[LDA] TiAg (Cmme, No. 67), using the MgTi cell parameters: calculated band gap = 0.00 eV
[HSE06] BiSbOS₂ (Ima2, No. 46): calculated band gap = 1.56 eV
[HSE06] ordered Cs₀.₅Rb₀.₅H₂N (Pm, No. 6), biaxially strained by +3% in the (001) plane, cell otherwise fixed: calculated band gap = 3.19 eV
[HSE06] Mo₂TiSi₂C₅ (R3m, No. 160), biaxially strained by +2% in the (0001) plane: calculated band gap = 0.00 eV
[r²SCAN+SOC] RhSrNaF₆ (P312, No. 149): calculated band gap = 2.64 eV
[HSE06] PbRhTiLi (F-43m, No. 216), pressurized to 2.5 GPa: calculated band gap = 1.54 eV
[r²SCAN+D3(BJ)] BeLi₂S₂ (Ibam, No. 72): calculated band gap = 4.57 eV
[HSE06] ordered Ta₀.₂₅Nb₀.₇₅As₀.₂₅P₀.₇₅ (Pmm2, No. 25): calculated band gap = 0.00 eV
[HISS] HfTaSi (Fmmm, No. 69), using the TaNbSi cell parameters: calculated band gap = 0.00 eV
[HISS+SOC] ZrCa₆Se₂S₆ (Fm-3m, No. 225): calculated band gap = 3.48 eV
[r2SCAN] GaSb (C2/m, No. 12): calculated band gap = 0.26 eV [expt.: GaSb (phase not stated): band gap 0.7 eV (single crystal, 298 K, E0 transition, optical measurement)]
[r2SCAN] CuZnCaGe₂ (I-4m2, No. 119): calculated band gap = 0.00 eV
[PBEsol] AgCu₅Si (P4/mmm, No. 123), using the Pd₅AgSi cell parameters: calculated band gap = 0.00 eV
[PBE0+SOC] Fr₃HBrCl (C2/m, No. 12): calculated band gap = 4.24 eV
[HSE06] GaInSSe₂ (Cc, No. 9): calculated band gap = 2.46 eV
[HSE06] CsCl-type RhIn (Pm-3m), -3% biaxial strain in the (001) plane, other dimensions held: calculated band gap = 0.00 eV
[HSE06] GaAgSiSe₄ (I-4, No. 82), using the AgInSiSe₄ cell parameters: calculated band gap = 2.46 eV [expt.: unstrained GaAgSiSe4 (orthorhombic): band gap 2.33 eV (300 K)]
[HISS] GaY₂Si₂ (P4/mbm, No. 127): calculated band gap = 0.00 eV
[HSE06+D3] GeIBr₂ (C2/m, No. 12), pressurized to 4 GPa: calculated band gap = 2.91 eV
[rSCAN] MgPd3Co2 (P-3m1): calculated band gap = 0.00 eV
[HSE12s] WV2C3 (Amm2): calculated band gap = 0.00 eV
[B1WC] ordered In₀.₅Ga₀.₅N (P3m1, No. 156): calculated band gap = 1.47 eV [expt.: In0.5Ga0.5N (alloy, wurtzite, P63mc): band gap 1.75 eV (film, 295 K, optical absorption)]
[optB88-vdW] ordered PbSe₀.₈Te₀.₂ (R-3m, No. 166), pressurized to 6 GPa: calculated band gap = 0.20 eV
[r2SCAN] RbCsTeF₆ (P3, No. 143), biaxially strained by +1% in the (0001) plane: calculated band gap = 5.32 eV
[HSE12+SOC] IrBa₂O₄ (I4/mmm, No. 139), biaxially strained by +0.5% in the (110) plane: calculated band gap = 0.00 eV [expt.: IrBa2O4 (I4/mmm): band gap 0.11 eV (film, 295 K, optical absorption edge)]
[HSE03] SnZnCuBa (R3m, No. 160): calculated band gap = 0.00 eV
[GW (G₀W₀@HSE06)] SnSiO₃ (R-3, No. 148), using the ZnSiO₃ cell parameters (remark: doubtful: a control may not isolate what it is meant to, or may not be quite as described): calculated band gap = 1.72 eV
[HSE06] NbAlPb₂O₆ (P4/mmm, No. 123): calculated band gap = 1.82 eV
[HSE06] Ga4N3As (P3m1), +1.5% biaxial strain in the (10-10) plane: calculated band gap = 0.00 eV
[mBEEF] W3VSi2C6 (P3m1), at 2.5 GPa: calculated band gap = 0.00 eV
[HSEsol+SOC] PdPtSi (P4/nmm, No. 129): calculated band gap = 0.00 eV
[PBEsol] ordered Mo₀.₁₂₅W₀.₈₇₅ (P4/mmm, No. 123): calculated band gap = 0.00 eV